HISS run on Ti2InGa in P4/mmm finished: calculated band gap = 0.0 eV
hybrid DFT (HSE06) run on tetragonal Ca2IrAgC in P4/mmm finished: bulk modulus B0 = 79 GPa
DFT (r2SCAN) run on cubic Ti6ZnAl in Pm-3 finished: DOS near EF (about ±0.2 eV) = 0.897 states/eV per atom
hybrid DFT (HSE06) run on NbW5Mo2 in I4/mmm finished: ΔHf = 0.0 eV atom⁻¹
DFT (r2SCAN) run on ScPt2Cu in I4/mmm (remark: without LO-TO splitting) finished: maximum zone-center phonon frequency (no LO-TO splitting) = 247 cm-1
hybrid DFT (HSE06) run on cubic Rh2Sb in Fm-3m finished: cell volume per atom = 18 Å3/atom [lab value: Rh2Sb (Pnma): volume 15.89 Å³/atom (diffraction)]
DFT (r2SCAN) run on tetragonal Ti4TaCo3 in P4/mmm finished: lowest ω_opt(Γ) (< 0 if imaginary) = 70.03 cm-1
DFT (r2SCAN) run on monoclinic ZnHgSe2 in Cm, +1% uniaxial strain along [001] finished: lattice parameter along the a axis = 15.47 Å, unit-cell edge length b = 4.140 Å, unit-cell edge length c = 7.342 Å, density = 6.760 g/cm3, mean nearest-neighbour distance = 2.516 Å, shortest center-to-vertex distance in the Se coordination polyhedron = 2.447 Å